Simulation summary

HSE06 gives fcc neon (space group Fm-3m, No. 225) a computed Eg^dir of 14.35 eV. In experiments on Ne (Fm-3m), the optical gap is 17.59 eV (n=1 exciton in vacuum-ultraviolet absorption).
r2SCAN gives Pt4Ni4Fe(301) surface (space group I4/mmm, No. 139) (remark: on (301), O next to Fe and Ni, H to Ni and Pt) an EFS(H2O dissociation, adjacent fragments, r²SCAN) of -1.12 eV.